NiCuAl2 [P4/mmm] by PBEsol => bulk modulus K 152 GPa
Cs2ScTlCl6 [Fm-3m] by PBEsol => bulk modulus K 22 GPa
rock-salt lead selenide [Fm-3m] by PET-OMat-S (machine-learned potential) => bulk modulus K 42 GPa; vs experiment: bulk modulus 47.9 GPa (rock salt, 298 K, high-pressure neutron powder diffraction)
Ti2SiGe [C2/m] by PET-OMat-S (machine-learned potential) => bulk modulus K 121 GPa
Cd1 Mg2 O8 Sn1 Zn4 [P1] by SevenNet-l3i5 (machine-learned potential) => bulk modulus K 101 GPa
Hf1 O5 W1 [Pmc2₁] by PBEsol => bulk modulus K 19 GPa
C3 Ge5 [Cm] by PET-OMat-S (machine-learned potential) => bulk modulus K 106 GPa
Nb1 Ru2 Ta1 [P4/mmm] by PET-MAD-S 1.6 (machine-learned potential) => bulk modulus K 194 GPa
AlGa3As4 [Pm-3m] by PBEsol => bulk modulus K 85 GPa
Al1 In1 S3 [R3c] by SevenNet-0 (machine-learned potential) => bulk modulus K 76 GPa
AlGaF6 [R-3] by PBE => bulk modulus K 37 GPa
MgZn4O5 [R3m] by SevenNet-0+D3(BJ) (machine-learned potential) => bulk modulus K 133 GPa
NaLiO4 [P2/m] by PBEsol => bulk modulus K 46 GPa
Al1 Lu1 Ni1 Re1 [F-43m] by PET-OMat-S (machine-learned potential) => bulk modulus K 130 GPa
InGaO3 [R3m] by PBE => bulk modulus K 168 GPa
Li1 S2 Sb1 [P2₁/m] by PBE => bulk modulus K 25 GPa